crystal & space group & case & experiment & theory & remark & volume [Å³/atom] \\
\hline
C2 Cr1 Ta1 & P$\bar{6}$m2 & pressurized to 5 GPa & - & CHGNet 0.3.0 (machine-learned potential) & - & 11.4 \\
ordered Zr$_{0.5}$Ti$_{0.5}$Si$_2$ & Amm2 & - & - & PET-MAD-S 1.6 (machine-learned potential) & - & 15.4 \\
Ge1 O7 Sc2 Si1 & Cm & - & - & DFT (PBEsol) & - & 11.9 \\
C5 Hf1 Ti3 W1 & R3m & +3% axial strain in the [0001] direction & - & DFT (PBEsol) & - & 10.6 \\
Mn1 O1 & P4$_2$/mmc & - & Mn1 O1 (Fm-3m): volume 10.96 Å³/atom (diffraction) & DFT (PBE) & not the ground state & 11.7 \\
Au3Pd2Cu2Al2 & P3m1 & -0.75% uniaxial strain along [0001] & - & EAM (force field) & - & 15.5 \\
wurtzite ZnTe & - & -3% axial strain in the [0001] direction & unstrained ZnTe (P63mc): volume 27.59 Å³/atom (diffraction) & DFT (r2SCAN) & - & 28.1 \\
O5 Ta2 & Pmmn & -1% equibiaxial strain in (100) & unstrained O5 Ta2 (Pmmm): volume 12.73 Å³/atom (diffraction) & DFT (PBE) & doubtful: the cell's symmetry or starting geometry may have kept it from a lower structure & 14.0 \\